DFT results

- Ba2 Ca1 N2 (space group I4/mmm): PBE+SOC (remark: doubtful) DOS within ~0.2 eV of E_F 0.682 states/eV per atom
- Sb2 Ti1 (space group I4/mcm): LDA (remark: doubtful) DOS within ~0.2 eV of E_F 0.262 states/eV per atom
- rock-salt LaTe (space group Fm-3m), at 1.5 gigapascals: PBE DOS within ~0.2 eV of E_F 0.699 states/eV per atom, Fermi-surface average of v_F 6.373 10⁵ m/s, free-carrier plasma energy averaged over all directions 4.907 eV, direction-averaged ρλ 13.86 10⁻¹⁶ Ω m²
- Ge1 Si3 Ta2 (space group P4mm): PBEsol DOS within ~0.2 eV of E_F 0.271 states/eV per atom, Hill-averaged shear modulus G_H 140.6 GPa, polycrystalline Young's modulus (Hill) 336.4 GPa, elastic stiffness c11 276.5 GPa, elastic stiffness c12 154.1 GPa, elastic stiffness c13 99.29 GPa
- L12 NbRh3, constrained to the HfRh3 lattice: PBE+SOC DOS within ~0.2 eV of E_F 0.640 states/eV per atom, Fermi-surface average of v_F 4.750 10⁵ m/s
- Ag1 La1 Sb2 (space group P4/nmm), at 2 gigapascals: LDA (remark: doubtful) DOS within ~0.2 eV of E_F 0.261 states/eV per atom
- C2 Y1 (space group P6/mmm), constrained to the YB2 lattice: LDA DOS within ~0.2 eV of E_F 0.465 states/eV per atom
- B2 RhIn: optB88-vdW DOS within ~0.2 eV of E_F 0.674 states/eV per atom, Fermi-surface average of v_F 3.780 10⁵ m/s
- Al1 Mg1 Si1 (space group P4/nmm), constrained to the NaAlSi lattice: r²SCAN DOS within ~0.2 eV of E_F 0.391 states/eV per atom, free-carrier plasma energy averaged over all directions 6.567 eV, in-plane Drude plasma frequency 7.087 eV, direction-averaged ρλ 11.35 10⁻¹⁶ Ω m², basal-plane ρλ 9.975 10⁻¹⁶ Ω m², ρλ figure of merit for c-axis transport 15.67 10⁻¹⁶ Ω m²
- Au (space group Fm-3m): PBEsol DOS within ~0.2 eV of E_F 0.285 states/eV per atom, Fermi-surface average of v_F 13.34 10⁵ m/s, Hill-averaged shear modulus G_H 23.66 GPa, polycrystalline Young's modulus (Hill) 67.92 GPa, elastic stiffness c11 192.6 GPa, elastic stiffness c12 166.1 GPa; vs experiment: shear modulus = 27 GPa (polycrystal, pure, annealed), Young's modulus = 78 GPa (293 K), C11 = 189 GPa (fcc), C12 = 163.8 GPa (fcc, single crystal, 298 K)
- bcc Nb: LDA DOS within ~0.2 eV of E_F 1.467 states/eV per atom, Fermi-surface average of v_F 5.775 10⁵ m/s, free-carrier plasma energy averaged over all directions 9.523 eV, direction-averaged ρλ 3.813 10⁻¹⁶ Ω m²; vs experiment: plasma energy = 7.91 eV (from infrared Drude fit, optical), product of resistivity and mean free path = 3.7 10⁻¹⁶ Ω m² (the empirical constant of Goodman and Kuhn)
- Mo1 N2 V1 (space group P-6m2): PBE DOS within ~0.2 eV of E_F 0.546 states/eV per atom
- β-LiAl (space group Fd-3m), -3% uniaxial strain along [111]: PBEsol DOS within ~0.2 eV of E_F 0.174 states/eV per atom, Fermi-surface average of v_F 5.669 10⁵ m/s, free-carrier plasma energy averaged over all directions 3.232 eV, intraband plasma frequency ω_p (E ∥ c) 2.613 eV, direction-averaged ρλ 31.16 10⁻¹⁶ Ω m², basal-plane ρλ 25.75 10⁻¹⁶ Ω m²
- nickeline (NiAs), (11-20) biaxial strain, ε = -1%: LDA DOS within ~0.2 eV of E_F 0.565 states/eV per atom, Fermi-surface average of v_F 5.666 10⁵ m/s, strain energy per atom 1.885 meV/atom, average in-plane normal stress (+ tensile, − compressive) -2.320 GPa
- L12 ScAl3 (space group Pm-3m): optB88-vdW DOS within ~0.2 eV of E_F 0.332 states/eV per atom, Fermi-surface average of v_F 7.076 10⁵ m/s
- C1 Mo1 V1 (space group P3m1): optB86b-vdW DOS within ~0.2 eV of E_F 0.493 states/eV per atom, Fermi-surface average of v_F 4.583 10⁵ m/s